{"formula": "SrZnSi", "sg": "P63/mmc", "xc": "PET-OMAD-S (machine-learned potential)", "enthalpy of formation [eV atom⁻¹]": -0.5}
{"formula": "PtNi2Si4 (11-20) surface", "sg": "R-3m", "case": "3.7 Å thick film", "xc": "HSE06", "remark": "doubtful: it includes the strain energy of another functional's geometry", "surface energy σ [J/m2]": 1.5}
{"formula": "Pb2CdSeTe2 (11-20) surface", "sg": "P3m1", "case": "8.7 Å thick film", "xc": "BLYP", "remark": "doubtful: it includes the strain energy of another functional's geometry", "surface energy σ [J/m2]": -0.1}
{"formula": "TiAlV2C4", "sg": "P-1", "case": "neutral aluminum vacancy, 32-atom supercell", "xc": "HSE06", "D(E) averaged from about 0.4 eV below to about 0.4 eV above E_F [states/eV per atom]": 0.190}
{"formula": "Zr2InC", "sg": "R-3m", "case": "neutral indium vacancy, 52 atoms per supercell, pure elements as reference", "xc": "PBEsol", "formation energy E_f [eV]": 2.3}
{"formula": "TaW3Mo4 (100) surface", "sg": "Immm", "case": "7.9 Å thick film", "xc": "HISS", "calculated E_g [eV]": 0.0}
{"formula": "LiLa2ReO6", "sg": "P21/c", "xc": "r2SCAN", "enthalpy of formation [eV atom⁻¹]": -2.9}
{"formula": "Mn3CuFe2Ge6", "sg": "C2/m", "xc": "PET-OMat-S (machine-learned potential)", "G_VRH [GPa]": 75.05, "Hill-averaged Young's modulus [GPa]": 188.1, "maximum zone-centre vibrational frequency of the computational cell [cm⁻¹]": 324.1, "energy relative to the composition-weighted average of Mn2FeGe3 and Cu2FeGe3 in their Cmmm forms [meV/atom]": 1.399, "Poisson's ratio (Voigt–Reuss–Hill average)": 0.253, "polycrystalline P-wave velocity [km s⁻¹]": 5.621}
{"formula": "HfGeO4", "sg": "C2/c", "case": "neutral oxygen vacancy, 24 atoms per supercell, pure elements as reference", "xc": "r2SCAN", "formation energy E_f [eV]": 4.5}
{"formula": "IrAsTe", "case": "(010) slab, about 12 Å thick, with selenium in place of the outermost tellurium", "xc": "OFR2", "electron affinity [eV]": 4.5}
{"formula": "La3Pt2Si4", "sg": "C2/m", "case": "(110) surface, 7.8 Å film", "xc": "vdW-DF-cx", "D(E) averaged from about 0.2 eV below to about 0.2 eV above E_F [states/eV per atom]": 0.651}
{"formula": "Mg2CdHgSe4", "sg": "P3m1", "case": "(11-20) surface, 8.6 Å film", "xc": "HSE06", "average nearest-neighbour interatomic distance [Å]": 2.555, "slab thickness d between the centres of the outermost atoms [Å]": 6.947, "minimum atomic pair distance r_min [Å]": 2.485}
{"formula": "Bi2As2Se3O4", "sg": "Amm2", "xc": "SevenNet-l3i5 (machine-learned potential)", "V/N [Å3/atom]": 18}
{"formula": "Ag6AsPO8", "sg": "R3", "xc": "HSE12s", "absorption edge at α = 10 μm⁻¹ [eV]": 4.084, "reflectance at 589 nm [%]": 11.98, "589 nm refractive index": 2.059, "k at 589 nm": 0.005, "193 nm refractive index": 2.280, "k at 193 nm": 0.653}
{"formula": "V3Cr5", "sg": "Cmmm", "case": "neutral vanadium-on-chromium antisite (site 3 of 3), supercell of 32 atoms, under vanadium-rich conditions", "xc": "PBEsol", "formation energy E_f [eV]": 0.0}
{"formula": "YbAl2Ge2", "sg": "P-3m1", "case": "(0001) surface, 6.7 Å film", "xc": "r²SCAN+SOC", "electron work function [eV]": 4.2}
{"formula": "GeSi5", "sg": "R32", "xc": "r2SCAN", "enthalpy of formation [eV atom⁻¹]": 0.0}
{"formula": "Ag4CuIn", "sg": "P4/mmm", "case": "palladium incorporated on the silver sublattice (13-fold site), 1 of 16 replaced", "xc": "HSE03", "D(E) averaged from about 0.4 eV below to about 0.4 eV above E_F [states/eV per atom]": 0.267}
{"formula": "SrZnO2 (010) surface", "sg": "Pnma", "case": "8.3 Å thick film", "xc": "HSE12", "calculated E_g [eV]": 3.4, "lab value": "SrZnO2 (Pnma): band gap = 3.95 eV (nanostructure, optical absorption edge)"}
{"formula": "L12 Ni3Fe", "case": "zirconium incorporated on the iron sublattice, 1 of 8 replaced", "xc": "r²SCAN+rVV10", "substitution energy [eV]": -0.3}
{"formula": "In3Se2S2 (001) surface", "sg": "C2/m", "case": "19.9 Å thick film", "xc": "MS-B86bl", "remark": "doubtful: it includes the strain energy of another functional's geometry", "surface energy σ [J/m2]": 0.1}
{"formula": "Y6MoO12", "sg": "R-3", "case": "hafnium incorporated on the yttrium sublattice, 1 of 12 replaced", "xc": "r2SCAN", "total magnetic moment per cell [μB]": 1}
{"formula": "LiSnBr3 (010) surface", "sg": "P21/m", "case": "6.5 Å thick film", "xc": "PBEsol", "surface energy σ [J/m2]": 0.2}
{"formula": "In2GaPSb2 (11-20) surface", "sg": "P3m1", "case": "4.4 Å thick film", "xc": "PBEsol", "ionization potential (IP) [eV]": 5.0}